Simulation summary

Hf2Mn3Ga (space group R-3m) was studied in HISS, where its volume per atom equals 14.6 Å3/atom. Cs2TaSCl5 (space group I4mm) was studied in DFT-PBEsol, where its volume per atom equals 30.2 Å3/atom. Within DFT (LDA), ScTeH (space group P-6m2) is found to have a volume per atom of 15.4 Å3/atom. Within DFT-PBEsol, hexagonal barium bromide is found to have a volume per atom of 32.5 Å3/atom. In experiments on BaBr2 (Pnma), the volume is 33.90 Å³/atom (diffraction). delafossite YCuO2 (space group R-3m) was studied in MACE-MPA-0 (machine-learned potential), where its volume per atom equals 15.9 Å3/atom. Within DFT-r2SCAN, KHgBiBr3Cl3 (space group P1) is found to have a volume per atom of 34.7 Å3/atom. Within DFT-r2SCAN, HfAu4Ag (space group C2/m) is found to have a volume per atom of 18.1 Å3/atom. Within HISS, Co2Si (space group Fm-3m) (remark: doubtful) is found to have a volume per atom of 11.6 Å3/atom. Measurements on Co2Si (Pnma) find a volume of 10.89 Å³/atom (diffraction). LiZn2GaSe4 (space group I-42m) was studied in MACE-MPA-0 (machine-learned potential), where its volume per atom equals 23.8 Å3/atom. Within DFT-r2SCAN, Na4H3F (space group I4/mmm) is found to have a volume per atom of 13.3 Å3/atom. Within vdW-DF2, TaP (tantalum phosphide) (space group I41md) (+1.6% (001) biaxial strain) is found to have a volume per atom of 17.3 Å3/atom. CsKTe (space group F-43m) was studied in MACE-MPA-0+D3(BJ) (machine-learned potential), where its volume per atom equals 50.8 Å3/atom. Within DFT-r2SCAN, Li3TaSe2Te2 (space group Cmm2) is found to have a volume per atom of 33.5 Å3/atom. rock-salt gallium(III) nitride (-1% (111) biaxial strain) was studied in DFT-r2SCAN, where its volume per atom equals 9.2 Å3/atom. In the lab, unstrained GaN (P63mc) shows a volume of 11.52 Å³/atom (diffraction). Within rVV10, TiSnTe4 (space group P3m1) (+0.75% biaxial strain in the (0001) plane) is found to have a volume per atom of 31.3 Å3/atom. FeGa2O4 (space group P-3m1) was studied in r²SCAN+rVV10, where its volume per atom equals 11.1 Å3/atom. LaNi2P2 (space group I4/mmm) was studied in DFT-PBEsol, where its volume per atom equals 14.9 Å3/atom. When it is measured, the volume is 15.47 Å³/atom (diffraction). Ra3BaO4 (space group Cmmm) was studied in DFT-PBEsol, where its volume per atom equals 22.3 Å3/atom. Within r²SCAN+rVV10, Hf3SiC (space group Cmcm) is found to have a volume per atom of 16.3 Å3/atom. TaIrAl (space group Imma) was studied in PET-OMat-S (machine-learned potential), where its volume per atom equals 15.5 Å3/atom. Within PET-OMat-S (machine-learned potential), IrAgCu2 (space group P4/mmm) (at 2.5 GPa) is found to have a volume per atom of 13.8 Å3/atom. Within MACE-MPA-0 (machine-learned potential), Cd2HgSSe2 (space group P3m1) is found to have a volume per atom of 29.2 Å3/atom. ordered Lu2Te1.5S1.5 (space group Pm) was studied in DFT-PBEsol, where its volume per atom equals 27.7 Å3/atom. Within DFT (LDA), Pb2SnS2Te (space group P-3m1) (at 4 GPa) is found to have a volume per atom of 24.9 Å3/atom. Within DFT-PBEsol, Al2S3 (aluminium sulfide) (space group Imm2) is found to have a volume per atom of 21.3 Å3/atom. Within DFT (LDA), TiTaRe2 (space group Pmmm) is found to have a volume per atom of 15.1 Å3/atom. Ba2Zn4Bi3P (space group C222) was studied in DFT-PBEsol, where its volume per atom equals 25.4 Å3/atom. ordered ZnTe0.25Se0.75 (space group Cm) was studied in Stillinger-Weber (force field), where its volume per atom equals 31.7 Å3/atom. Within DFT-PBEsol, Ba4H4IBr3 (space group I4mm) is found to have a volume per atom of 25.0 Å3/atom. Within BLYP, La2AuAg3 (space group Pmm2) is found to have a volume per atom of 26.9 Å3/atom. Within DFT-HSE06, α′-Ag3In (space group Pm-3m) (uniaxially strained by +0.5% along [111]) (remark: doubtful: the k-mesh, or the interpolation on it, may be too coarse) is found to have a volume per atom of 18.7 Å3/atom. Experiment gives unstrained Ag3In (Pm-3m) a volume of 17.79 Å³/atom (diffraction). Within revTPSS, Fe2CoSn (space group F-43m) is found to have a volume per atom of 12.8 Å3/atom.